DFT results

Crystal, Symmetry, Case, Theory, Remark, Result, measured
In2SnTeO8, "Cmmm, #65", at 2 gigapascals, MACE-MPA-0+D3(BJ) (machine-learned potential), without LO-TO splitting, highest optical phonon frequency at Γ 732 cm-1, -
FrNa2AsTe4, I-42m, -, HSE06, -, calculated minimum vertical band gap 1.170 eV, -
Ca3Cd2, P-3m1, -, optPBE-vdW, -, formation enthalpy -0.27 eV atom⁻¹, -
NbCoSi2, "P4/nmm, #129", -, HSE06, -, minimum optical phonon frequency ω_min at the Γ point (imaginary modes negative) 147.0 cm-1, -
AlAu2Cu9, "P-3m1, #164", -, MACE-MPA-0 (machine-learned potential), without LO-TO splitting, highest optical phonon frequency at Γ 285 cm-1, -
m-ZrO2, -, -, r2SCAN, -, cell volume per atom 11.8 A^3/atom, volume = 11.70 Å³/atom (diffraction)
Ba2Nb2O7, "C2/m, #12", -, r2SCAN, -, formation enthalpy -3.08 eV atom⁻¹, -
N2S3O, "Cc, #9", -, rVV10, -, cell volume per atom 18.3 A^3/atom, -
HfTiIn, "P4/nmm, #129", -, r2SCAN, -, calculated band gap Eg 0.00 eV, -
BiSbTe3, Cm, -, HSE06+D3(BJ), doubtful: it includes the strain energy of another functional's geometry, energy relative to the composition-weighted average of Bi2Te3 and Sb2Te3 in their R3m forms -0.023 meV per atom, -
Sr4Zn, "I4/mmm, #139", -, r2SCAN, -, bulk modulus B 16 GPa, -
Mg2NbN3, "C2/m, #12", -, r²SCAN+D3(BJ)-ATM, -, mean clamped-ion dielectric constant 8.341; mean long-wavelength refractive index 2.888, -
ScCu4Au, F-43m, on the lattice of ScNi4Au, r2SCAN, without LO-TO splitting, highest optical phonon frequency at Γ 371 cm-1, -
Co5NiPt3, "P31m, #157", -, r2SCAN, -, magnetic moment 1.22 Bohr magnetons per atom, -
WFe2Ni, "P4/mmm, #123", -, PBEsol, -, minimum optical phonon frequency ω_min at the Γ point (imaginary modes negative) 155.1 cm-1, -
AlB4Sb5, "R3m, #160", -, PET-OMat-S (machine-learned potential), -, cell volume per atom 20.3 A^3/atom, -
Ag2HgPbS2Se2, "Fmm2, #42", -, r²SCAN+rVV10, -, N(E) within ~0.2 eV of EF 0.125 states/eV per atom, -
TeAsI, "P63mc, #186", -, HSE06+D3, -, calculated minimum vertical band gap 1.609 eV, -
BaSr2CaTe4, "Cmmm, #65", -, DD-RSH-CAM+SOC, -, calculated band gap Eg 2.41 eV, -
MgScNO, "P4/mmm, #123", -, r2SCAN, -, cell volume per atom 10.6 A^3/atom, -
BaMg2In2, "I4/mmm, #139", -, HSE12s, -, minimum optical phonon frequency ω_min at the Γ point (imaginary modes negative) 68.28 cm-1, -
HfZr3Ta4N4, "I4mm, #107", -, MACE-MPA-0 (machine-learned potential), -, cell volume per atom 14.2 A^3/atom, -
Lu2InS, "R-3m, #166", -, PET-OMat-S (machine-learned potential), -, elastic tensor component C44 51.16 GPa; Poisson's ratio (Voigt–Reuss–Hill average) 0.273; longitudinal wave speed cL in a polycrystal 3.747 km/s; vt (polycrystal) 2.092 km/s; θD from the mean sound velocity 242.7 K, -
CaMgZn2Ga, I-4m2, -, PBEsol, without LO-TO splitting, highest optical phonon frequency at Γ 254 cm-1, -
ZnAl2SnSb4, I-42m, -, r2SCAN, -, cell volume per atom 30.5 A^3/atom, -
LiCaSeCl, "R3m, #160", -, HSE06+BSE, -, lowest direct exciton binding energy 0.843 eV; excitation energy of the lowest-lying bright excitonic state 3.343 eV; n_BSE(589 nm) 2.012, -
Ru7Al, "Fm-3m, #225", -, PBEsol, -, cell volume per atom 13.4 A^3/atom, -
Sc2Ni4BCSi2, "Amm2, #38", -, HSE06, without LO-TO splitting, highest optical phonon frequency at Γ 670 cm-1, -
rock-salt ScN, -, -1.5% biaxial strain parallel to (110), optB88-vdW, without LO-TO splitting, highest optical phonon frequency at Γ 329 cm-1, "ScN (Fm-3m): highest zone-centre phonon = 340.7 cm⁻¹ (film, spectroscopic ellipsometry)"
CaSc2ZrO6, "R3, #146", -, HSE06, -, calculated band gap Eg 6.08 eV, -
BaLaAuO4, "I4mm, #107", in the unit cell of BaLaCuO4, PBEsol, -, N(E) within ~0.2 eV of EF 0.303 states/eV per atom, -
Cd2HgZnS4, P3m1, -, HSE06, -, lattice constant a 4.081 Å; lattice constant c 13.41 Å; density 5.314 g/cm^3; average nearest-neighbor distance ⟨dNN⟩ 2.475 Å, -